[r2SCAN meta-GGA] GaMo4S8 (space group F-43m): calculated band gap = 0.21 eV
[r2SCAN meta-GGA] cubic Ti₂N (space group Fd-3m): volume = 12.3 Å³ per atom [observed: Ti2N (I41/amd): volume = 12.58 Å³/atom (diffraction)]
[Boltzmann equation in r2SCAN, with Be's mass set to 65.4] tetragonal Zn₃BeS₄ (space group I-42m), temperature: 300, grain: 20, mass of: Be, mass: 65.4: mean lattice thermal conductivity at 300 K by the Boltzmann equation in r2SCAN, with one element's mass changed = 27.34 W/(m K), lattice thermal conductivity in its best direction at 300 K by the Boltzmann equation in r2SCAN, with one element's mass changed = 27.99 W/(m K), lattice thermal conductivity in its worst direction at 300 K by the Boltzmann equation in r2SCAN, with one element's mass changed = 27.01 W/(m K), ratio of the best direction's lattice thermal conductivity to the worst's at 300 K by the Boltzmann equation in r2SCAN, with one element's mass changed = 1.04, mean lattice thermal conductivity with one isotope of each element at 300 K by the Boltzmann equation in r2SCAN, with one element's mass changed = 28.91 W/(m K), mean width of the phonons, as a share of their frequency, at 300 K by the Boltzmann equation in r2SCAN, with one element's mass changed = 1.59 %
[r2SCAN+rVV10] YCu2Sb2 (space group P4/nmm), (113) surface: work function = 4.07 eV
[HSE06 hybrid DFT] trigonal GaAl₂P₃ (space group P3m1): calculated least direct gap = 3.02 eV
[r2SCAN meta-GGA] rhombohedral Np₂NiIr₃ (space group R-3m): volume = 17.3 Å³ per atom
[r2SCAN meta-GGA] monoclinic Li₅Mg₂Ag₅ (31-3) surface (space group C2/m): work function = 3.77 eV
[r2SCAN meta-GGA] orthorhombic Ti₆ON₂ (011) surface (space group Pnnm): surface energy = 2.48 J/m²
[r2SCAN meta-GGA] tetragonal Nd₃Mg₄Ge (space group I4/mcm) (remark: 4f moments left out; the magnetic order is undecided): net magnetic moment = 0.16 μB per atom
[r2SCAN, for the best-conducting or the mean polarisation] orthorhombic Sr₂ZnAl (space group Amm2) (remark: above a zero of ε1 at 2.28 eV that is too damped to count): energy of the lowest plasmon for the best-conducting or the mean polarisation = 9.89 eV
[Boltzmann equation in the hybrid HSE06] orthorhombic LuInO₃ (space group Ibca), temperature: 300: mean lattice thermal conductivity at 300 K by the Boltzmann equation in HSE06 = 9.49 W/(m K), lattice thermal conductivity in its worst direction at 300 K by the Boltzmann equation in HSE06 = 8.83 W/(m K), ratio of the best direction's lattice thermal conductivity to the worst's at 300 K by the Boltzmann equation in HSE06 = 1.14, mean width of the phonons, as a share of their frequency, at 300 K by the Boltzmann equation in HSE06 = 1.95 %, share of the lattice thermal conductivity that is tunnelling between modes at 300 K by the Boltzmann equation in HSE06 = 7.08 %
[AMSET without the carriers' screening of phonons (r2SCAN's bands fitted to HSE06's, with spin-orbit coupling)] BaSr3Bi2O (space group I4mm): mobility of holes at 600 K by AMSET = 44 cm²/(V s), peak power factor with holes at 600 K by AMSET = 5.0 μW/(cm K²), Seebeck coefficient with 10¹⁹ holes per cm³ at 600 K by AMSET = 259 μV/K, peak figure of merit with holes at 600 K for an assumed lattice = 0.27, mobility of holes at 600 K by AMSET along the second-best axis = 66 cm²/(V s), rate at which polar phonons scatter holes in the pure crystal at 600 K = 158.8 per ps
[r2SCAN+rVV10] monoclinic Be₂Si₂Bi₃P (space group C2): formation energy = 0.16 eV per atom
[BEEF-vdW against the same mixture relaxed again] tetragonal Hf₅Si₄ (space group P4₁2₁2), compare: mixture: energy in BEEF-vdW above the mixture of its competing phases = 8 meV per atom
[r2SCAN meta-GGA] monoclinic Ga₇BN₈ (021) surface (space group Cm): surface energy = 1.65 J/m²
[r2SCAN meta-GGA] trigonal La₂SeS₂ (space group P-3m1): lattice thermal conductivity in its best direction at 300 K by the Boltzmann equation in r2SCAN = 2.86 W/(m K)
[r2SCAN+U] triclinic CuMgP₂O₇ (space group P-1): density = 3.69 g/cm³, energy above competing phases = -12 meV/atom
[r2SCAN+rVV10] tetragonal ordered Mg₀.₆Hg₀.₄Se (space group I-4m2): shear modulus = 15 GPa, Young's modulus = 41 GPa
[r2SCAN+rVV10, from the Fermi surface] monoclinic Sb₃Se₄ (space group C2/m): mean plasma frequency = 2.24 eV
[HSE06 hybrid DFT] monoclinic AgMn₃Cl₈ (space group C2/m) (remark: without spin-orbit coupling): complexity factor of the electrons in HSE06 = 1.1, electron mass in HSE06, in the lightest direction = 1.14 mₑ, electron mass in HSE06, in the heaviest direction = 11.32 mₑ, assured complexity factor of the electrons in HSE06 = 1.1, assured density-of-states mass of the electrons in HSE06 = 2.02 mₑ, mean electron mass within the layers in HSE06 = 2.11 mₑ
[r2SCAN meta-GGA] triclinic In₂O(PO₄) (space group P-1): electronic permittivity by r2SCAN = 3.96
[r2SCAN+U] monoclinic GdMoO₄Cl (space group C2/m): calculated least direct gap = 3.41 eV, calculated band gap with spin-orbit coupling = 3.09 eV
[r2SCAN meta-GGA] kesterite Ag₂ZnSiS₄: net magnetic moment = 0.00 μB per atom
[r2SCAN+rVV10] orthorhombic Mn₂Pd₅Sn (100) surface (space group Pbam): surface energy = 1.82 J/m²
[r2SCAN, Reuss's bound at 300 K] orthorhombic MgNb₂O₆ (space group Pbcn): Reuss bulk modulus at 300 K by r2SCAN = 143.5 GPa
[r2SCAN+rVV10] Ga4SbAs3 (space group P-43m): shear modulus = 43 GPa, Young's modulus = 107 GPa
[Boltzmann equation in r2SCAN+U] tetragonal Cu₂CdO₄ (space group I4₁/a): ratio of the best direction's lattice thermal conductivity to the worst's at 300 K by the Boltzmann equation in r2SCAN+U = 1.26, lattice thermal conductivity in its worst direction at 300 K by the Boltzmann equation in r2SCAN+U = 8.50 W/(m K), mean width of the phonons, as a share of their frequency, in r2SCAN+U at 300 K = 1.5 %, mean lattice thermal conductivity at 300 K by the Boltzmann equation in r2SCAN+U = 9.24 W/(m K)
[r2SCAN meta-GGA] hexagonal SrCuP (space group P6₃/mmc): density = 4.87 g/cm³, energy above competing phases = -124 meV/atom, cohesive energy = 3.98 eV/atom, states at Fermi level = 0.048 per eV per atom
[r2SCAN, from the optical spectrum] full-Heusler Co₂TiSn: plasma energy of the free electrons = 2.95 eV
[r2SCAN meta-GGA] Li3DyP2 (space group P-3m1) (remark: 4f moments left out): net magnetic moment = 0.00 μB per atom
[r2SCAN meta-GGA] Ti2Ta2C3 (space group R-3m): formation energy = -0.80 eV per atom
[Boltzmann equation in r2SCAN+rVV10] CaLa2Se4 (space group I-42d): share of the lattice thermal conductivity that is tunnelling between modes at 300 K by the Boltzmann equation in r2SCAN = 14.51 %, ratio of the lattice thermal conductivity in r2SCAN with dispersion forces at 300 K in the best direction to that in the worst = 1.03, lattice thermal conductivity in r2SCAN with dispersion forces at 300 K in the worst direction = 1.49 W/(m K), mean width of the phonons, as a share of their frequency, in r2SCAN with dispersion forces at 300 K = 1.7 %, mean lattice thermal conductivity at 300 K by the Boltzmann equation in r2SCAN = 1.51 W/(m K)